First-principles data

8H-silicon carbide (under biaxial strain of +1% in the (0001) plane) was studied in DFT (PBEsol), where its cell volume per atom equals 10.5 Å³/atom. Measurements on unstrained SiC (8-layer polytype, P63mc) find a volume of 10.34 Å³/atom (diffraction). Ba3O9Sc4 (R-3, #148) was studied in r2SCAN+D3(BJ) (remark: doubtful: the cell's symmetry or starting geometry may have kept it from a lower structure), where its m_e* equals 1.80 m₀. Cd5CoLa (P4/mmm, #123) was studied in PET-OMat-S (machine-learned potential), where its bulk modulus B_0 equals 52 GPa. Cu4InMn (F-43m, #216) (+1% strain applied along the [110] axis) was studied in DFT-LDA, where its magnetic moment per atom equals 0.66 μB per atom. CGaHf2 (P63/mmc, #194) was studied in DFT-LDA, where its ΔE_f equals -0.83 eV/atom. Within r2SCAN meta-GGA, trigonal LN is found to have an ε_s of 34.3. Experiment gives LiNbO3 (R3c) a static permittivity of 28 (single crystal, 298 K, component along modulating field). Ge3SeSnTe3 (Pm, #6) ((001) biaxial strain, ε_∥ = -1.5%, ε_⊥ = 0) was studied in rVV10 (remark: without LO-TO splitting), where its top zone-centre optical mode equals 193 cm^-1. Within WC, Ni3PdGa8 (Pm-3m) (remark: doubtful) is found to have a near-Fermi-level density of states (DOS, window half-width ≈ 0.4 eV) of 0.359 states/eV per atom. F2H4P2Sn (C2/m, #12) (under biaxial strain of -1% in the (001) plane) was studied in DFT-LDA, where its E(ε) − E(0) equals 0.752 meV per atom and its average of the two in-plane principal stresses (tension taken as positive) equals -0.821 GPa. ordered Sn0.75Si0.25O2 (Immm, #71) was studied in r2SCAN meta-GGA, where its cell volume per atom equals 11.0 Å³/atom. Within HSE06 hybrid DFT, BaF10La2Sr (C2, #5) (remark: doubtful: the cell and its end members may not have kept one structure) is found to have a mixing enthalpy with respect to C2/c BaLaF5 and C2/c SrLaF5 of 2.550 meV per atom. Within DFT (PBEsol), Ba3HfTiSnO9 (P3m1) is found to have a ΔE_f of -3.05 eV/atom. P2STe2 (R-3m, #166) was studied in HSE06+D3, where its theoretical energy gap equals 0.72 eV. Within HSE06 hybrid DFT, PtTe5 (P2/m) is found to have a min. optical phonon freq. at Γ (imag. as negative) of 23.67 cm^-1. CoGeMnZr (F-43m, #216) (under biaxial strain of +1.5% in the (001) plane) was studied in DFT (PBEsol), where its E(ε) − E(0) equals 6.595 meV per atom and its average of the two in-plane principal stresses (tension taken as positive) equals 5.214 GPa. Within PET-OMAD-S (machine-learned potential), Hg4Se2Te5Zn3 (R3m, #160) (under biaxial strain of +0.8% in the (11-20) plane) (remark: without LO-TO splitting) is found to have a top zone-centre optical mode of 209 cm^-1.